Formula & Space group & System & Theory & Remark & Result & experiment \\
\hline
ScPdAg & I4mm & - & PET-OMat-S (machine-learned potential) & - & K$_{0}$ 98 GPa & - \\
Ti$_{2}$Ta$_{4}$Nb & P$\bar{1}$, No. 2 & (010)-oriented surface, 18.3 Å thick film & r2SCAN meta-GGA & - & γ$_{surf}$ 2.55 J m-2 & - \\
PtSSe & P$\bar{3}$m1, No. 164 & two-dimensional (2D) nanosheet, 2-layer slab & BEEF-vdW & doubtful & conduction band minimum below the vacuum level 5.80 eV & - \\
ScInN$_{2}$ & P4mm, No. 99 & neutral In vacancy (V$_\text{In}$) (site 2 of 3), relative to the pure elements, supercell of 48 atoms & GGA-PBEsol & doubtful & defect formation enthalpy ΔH$_{f}$ 4.36 eV & - \\
Sc$_{3}$MnAl$_{3}$Si$_{2}$ & P$\bar{6}$2m, No. 189 & (10$\bar{1}$0)-oriented surface, 17.1 Å thick film & HSE06 hybrid DFT & not the ground state; doubtful: it includes the strain energy of another functional's geometry & γ$_{surf}$ 1.51 J m-2 & - \\
In$_{2}$AlAsSb$_{2}$ & I$\bar{4}$m2, No. 119 & neutral interstitial In (In$_\text{i}$), relative to the pure elements, supercell of 30 atoms & r2SCAN meta-GGA & - & defect formation enthalpy ΔH$_{f}$ 2.33 eV & - \\
GaAl$_{4}$P$_{2}$As$_{3}$ & R3m, No. 160 & (11$\bar{2}$0)-oriented surface, 4.0 Å thick film & GGA-PBEsol & - & γ$_{surf}$ 0.69 J m-2 & - \\
Sn$_{5}$Ge$_{2}$Si$_{9}$ & P1, No. 1 & neutral Sn vacancy (V$_\text{Sn}$) (site 5 of 5), supercell size: 32 atoms & HSE06 hybrid DFT & - & computed E$_{LUMO}$ − E$_{HOMO}$ 0.000 eV & - \\
Cr4AuGeC2 & P-6m2 & - & GGA-PBEsol & - & lowest zone-centre optic mode frequency (negative when imaginary) 62.10 cm-1 & - \\
CuAl$_{2}$PSe$_{2}$ & F222, No. 22 & - & r2SCAN meta-GGA & - & a 5.507 angstrom; unit-cell parameter b 5.508 angstrom; unit cell dimension c 16.77 angstrom; crystallographic density D$_{x}$ 4.000 g/cc; mean nearest-neighbour (NN) spacing 2.388 angstrom; average distance between P and its 4 nearest neighbours 2.370 angstrom & - \\
CrPS$_{3}$Te & C2/m, No. 12 & two-dimensional (2D) nanosheet, 1 ML & r²SCAN+rVV10 & - & net spin moment 0.50 μB per atom & - \\
Cu$_{3}$N & Pm$\bar{3}$m, No. 221 & Ti substituting for Cu (Ti$_\text{Cu}$), on 1 of 24 sublattice sites & DFT-LDA & doubtful & substitutional energy -0.35 eV & - \\
ZrTiMoCu & F$\bar{4}$3m, No. 216 & neutral Ti-on-Mo antisite defect (Ti$_\text{Mo}$), relative to the pure elements, supercell of 32 atoms & HSE06 hybrid DFT & doubtful: it includes the strain energy of another functional's geometry & defect formation enthalpy ΔH$_{f}$ 0.76 eV & - \\
ZnHfN$_{2}$ & P3m1, No. 156 & Si substituting for N (Si$_\text{N}$) (6-fold site), on 1 of 18 sublattice sites & DFT-LDA & - & computed largest E$_{g}$ near the Fermi energy 0.960 eV; computed E$_{LUMO}$ − E$_{HOMO}$ 0.034 eV & - \\
triclinic TlSbS$_{2}$ & - & - & PET-MAD-S 1.6 (machine-learned potential) & - & mean atomic volume 28.0 Å³/atom & volume 26.66 Å³/atom (diffraction) \\
Ba$_{2}$Bi & I4/mmm, No. 139 & (100)-oriented surface, 7.8 Å thick film & GGA-PBEsol & - & E$_{vac}$ − E$_{F}$ 2.65 eV & - \\
BaSc$_{2}$S$_{3}$ & P$\bar{3}$m1, No. 164 & (11$\bar{2}$0)-oriented surface, 3.8 Å thick film & optB88-vdW & - & E$_{vac}$ − E$_{F}$ 2.50 eV & - \\
Mg$_{2}$Au$_{9}$Zn & P4/mmm, No. 123 & Hg substituting for Au (Hg$_\text{Au}$) (site 1 of 4), on 1 of 18 sublattice sites & vdW-DF3-opt2 & doubtful: it includes the strain energy of another functional's geometry & substitutional energy 0.50 eV & - \\
V$_{5}$Cr & Cmmm, No. 65 & (100)-oriented surface, 8.3 Å thick film & r2SCAN meta-GGA & - & electronic density of states near the Fermi level (within about 0.2 eV) 1.341 states/eV per atom & - \\
NpOs$_{2}$Si$_{2}$ & I4/mmm, No. 139 & - & DFT-LDA & - & computed energy band gap 0.00 eV & - \\
Al$_{7}$P$_{3}$As$_{4}$ & R3m, No. 160 & Ge substituting for Al (Ge$_\text{Al}$) (site 2 of 7), on 1 of 21 sublattice sites & r2SCAN meta-GGA & - & a 3.961 angstrom; unit cell dimension c 67.82 angstrom; average distance from the dopant site to its 4 nearest neighbors 2.476 angstrom; atomic volume change ΔΩ/Ω$_{0}$ 0.408 % & - \\
SnSiTe$_{3}$ & P$\bar{3}$1m, No. 162 & two-dimensional (2D) nanosheet, 1 ML & DFT-LDA & - & electronic density of states near the Fermi level (within about 0.2 eV) 0.444 states/eV per atom & - \\
YSc$_{4}$In$_{3}$N$_{8}$ & Pm, No. 6 & C substituting for N (C$_\text{N}$) (site 5 of 8), on 1 of 16 sublattice sites & r²SCAN+D3(BJ)-ATM & - & substitutional energy 3.70 eV & - \\
Rb$_{2}$LiCrBr$_{6}$ & P$\bar{3}$m1, No. 164 & - & PET-OMat-S+D3(BJ) (machine-learned potential) & - & E$_{f}$ -1.63 eV/atom & - \\